PBE+D3(BJ) gives InAl$_5$N$_3$As$_3$ (P3m1, No. 156) (at a pressure of 6 GPa) a lattice constant a of 3.181 Å, a lattice constant c of 20.79 Å, a density of 4.708 g/cm³, a mean distance to the nearest neighbour of 2.058 Å, a shortest distance from Al to its first shell of neighbours of 1.832 Å and a longest distance from Al to its first shell of neighbours of 1.947 Å.

PBE+D3(BJ) predicts that Ru$_2$Br$_3$I$_3$ (Amm2, No. 38) ((100) in-plane biaxial strain of -1.2%) has a lattice constant a of 5.993 Å, a lattice constant b of 11.34 Å, a lattice constant c of 6.589 Å, a density of 6.100 g/cm³, a mean distance to the nearest neighbour of 2.578 Å and a shortest distance from Ru to its first shell of neighbours of 2.538 Å.

GGA-PBEsol predicts that MnNiB₂P₂ (No. 6) (-1.2% isotropic strain within the (010) plane) has a lattice constant a of 4.436 Å, a lattice constant b of 3.043 Å, a lattice constant c of 4.911 Å, a density of 5.223 g/cm³, a mean distance to the nearest neighbour of 1.999 Å and a shortest distance from P to its first shell of neighbours of 1.936 Å.

GGA-PBEsol gives Na2CO3 (C2/m) a lattice constant a of 8.851 Å, a lattice constant b of 5.292 Å, a lattice constant c of 6.014 Å, a density of 2.564 g/cm³, a mean distance to the nearest neighbour of 1.673 Å and a β of the conventional cell of 102.9 °. In the lab, it shows a = 8.92, b = 5.245, c = 6.05 Å (single crystal, 295 K, single-crystal X-ray diffraction, on the paper's own axes) and a density of 2.5 g/cm³ (powder, 298 K, approximate value).

PBE+D3(BJ) predicts that TaWS$_2$Se$_2$ (P3m1, No. 156) ((0001) in-plane biaxial strain of -1.6%) has a lattice constant a of 3.237 Å, a lattice constant c of 12.41 Å, a density of 8.655 g/cm³, a mean distance to the nearest neighbour of 2.469 Å, a shortest distance from S to its first shell of neighbours of 2.414 Å and a longest distance from S to its first shell of neighbours of 2.440 Å.

GGA-PBEsol gives Ge$_2$SiN$_4$ (I-42d, No. 122) ((001) in-plane biaxial strain of -2%) a lattice constant a of 6.600 Å, a lattice constant c of 6.766 Å, a density of 5.169 g/cm³, a mean distance to the nearest neighbour of 1.767 Å, a shortest distance from Ge to its first shell of neighbours of 1.837 Å and a longest distance from Ge to its first shell of neighbours of 1.842 Å.

GGA-PBEsol gives fergusonite LaNbO4 (C2/c) (+3% biaxial strain in the (001) plane) a lattice constant a of 7.461 Å, a lattice constant b of 11.75 Å, a lattice constant c of 5.253 Å, a density of 5.856 g/cm³, a mean distance to the nearest neighbour of 1.968 Å and a shortest distance from O to its first shell of neighbours of 1.856 Å. In experiments on LaNbO4 (monoclinic fergusonite, C2/c), a = 5.558, b = 11.529, c = 5.201 Å (300 K, I2/a setting, powder XRD, on the paper's own axes). In experiments on unstrained LaNbO4 (monoclinic, C2/c), the density is 5.906 g/cm³ (powder, X-ray density, XRD unit cell).

GGA-PBE predicts that Pb$_2$MnHgO$_4$ (P4/mmm, No. 123) has a lattice constant a of 3.762 Å, a lattice constant c of 10.30 Å, a density of 8.358 g/cm³ and a mean distance to the nearest neighbour of 2.255 Å.

GGA-PBE predicts that TaW$_2$ (Fmmm, No. 69) has a lattice constant a of 3.216 Å, a lattice constant b of 4.574 Å, a lattice constant c of 13.63 Å, a density of 18.18 g/cm³, a mean distance to the nearest neighbour of 2.750 Å and a shortest distance from Ta to its first shell of neighbours of 2.795 Å.

GGA-PBE predicts that K2Fe2Co (Cmce) has a lattice constant a of 4.899 Å, a lattice constant b of 12.85 Å and a lattice constant c of 7.778 Å.

GGA-PBEsol gives SiGe (Cc) (-1% biaxial strain in the (010) plane) a lattice constant a of 7.784 Å, a lattice constant b of 15.79 Å, a lattice constant c of 6.737 Å, a density of 3.956 g/cm³, a mean distance to the nearest neighbour of 2.373 Å and a shortest distance from Ge to its first shell of neighbours of 2.383 Å.

GGA-PBEsol gives TiNiAl$_2$ (Pmc2$_1$, No. 26) ((100) in-plane biaxial strain of +2%) a lattice constant a of 4.252 Å, a lattice constant b of 5.553 Å, a lattice constant c of 4.887 Å, a density of 4.620 g/cm³, a mean distance to the nearest neighbour of 2.625 Å and a shortest distance from Al to its first shell of neighbours of 2.604 Å.